DFT results

When the tetragonal BaLa₂ZnO₅(213) surface (space group I4/mcm, #140) is calculated with r²SCAN, the surface energy per unit area is 1.04 J/m². We ran HSE06 on orthorhombic antimony selenide bromide (space group Pnma, #62) and found that its calculated Eg is 1.86 eV. Experimentally, it has a band gap of 1.92 eV (single crystal, photoconductivity spectrum). We ran r2SCAN+U on orthorhombic lithium iron orthosilicate (space group Pmn2₁, #31) and found that its average volume per atom is 10.3 Å^3/atom. Experiment gives it a volume of 10.44 Å³/atom (diffraction). We ran r2SCAN+rVV10 on tetragonal ordered PbSe₀.₇₅S₀.₂₅ (space group P4/mmm, #123) and found that its magnetization M is 0.00 μB/atom. We ran HSE06, with r2SCAN's spin-orbit correction on hexagonal ordered Ba₁.₅Sr₁.₅SbN (space group P6₃/mmc, #194) and found that its calculated photodiode Eg is 1.29 eV. When the (100) surface plane of monoclinic SrVO₂(PO₄) (space group P2₁/c, #14) is calculated with r²SCAN, the surface energy per unit area is 0.63 J/m². When orthorhombic MgGeN2 (space group Pna21) (temperature: 500) is calculated with HSE06, the highest principal lattice thermal conductivity at 500 K from the Peierls–Boltzmann equation with the HSE06 hybrid functional is 37.09 W/mK, the average isotopically pure lattice thermal conductivity at 500 K (BTE, HSE06) is 37.55 W/mK, the 4ph share of the total scattering rate of heat-carrying phonons at 500 K (HSE06 phonon BTE) is 3.7 %, the phonon MFP at 50% of cumulative κL at 500 K from the HSE06 Boltzmann transport equation is 125.0 nm, the aa component of the lattice thermal conductivity tensor at 500 K (phonon Boltzmann equation, DFT-HSE06) is 34.07 W/mK and the b-axis lattice thermal conductivity at 500 K (HSE06, phonon BTE) is 35.58 W/mK. We ran a model fitted to full electron-phonon transport (PBEsol, on bands fitted to HSE06's, with spin-orbit coupling) on monoclinic Cu₂ZnSiTe₂S₂ (space group C2, #5) and found that its peak n-type power factor (PF) is 10 μW/(cm K²). When monoclinic BaZr₅O₁₁ (space group P2₁/c, #14) is calculated with r2SCANh, the calculated Eg is 5.71 eV. We ran G0W0 with spin-orbit coupling on tetragonal Ag₂GaBS₄ (space group I4̄, #82) and found that its calculated Eg is 2.87 eV. We ran r²SCAN on Ca4Cu (space group C2/m) and found that its unscreened plasma frequency ωp from the r²SCAN functional is 3.13 eV, its r2SCAN square-wire resistivity ρ (w = 8 nm, T = 300 K) is 44.1 micro-ohm cm, its ρph(77 K) from Ziman's formula with r2SCAN is 4.51 micro-ohm cm, its r2SCAN Drude scattering time τ at 300 K is 22.7 fs, its temperature coefficient of the phonon-limited resistivity at 300 K in r2SCAN is 0.345 % per K and its ρ_max/ρ_min over crystal directions in r2SCAN is 1.25. When the (211) surface of Ba2YCu2CoO7 (space group Ima2) is calculated with r²SCAN, the surface energy per unit area is 1.02 J/m². We ran r2SCAN+U with the gap of HSE06, with independent particles on monoclinic V₃O₇(OH) (space group P2₁/m, #11) and found that its thin-film extinction coefficient (k) at λ = 248 nm is 1.02 and its real part of the film's complex refractive index at 248 nm is 2.71. When the orthorhombic Ca₂LaSi₄(001) surface (space group Immm, #71) is calculated with r²SCAN, the surface energy per unit area is 0.58 J/m². When Na3NbO4 (space group Pmn21) is calculated with r2SCAN+U+rVV10, the ΔHf is -2.43 eV atom⁻¹. When FeNbO4 (space group C2/m) is calculated with r²SCAN, the average volume per atom is 12.7 Å^3/atom. Measurements on FeNbO4 (C2/m) find a volume of 12.11 Å³/atom (diffraction).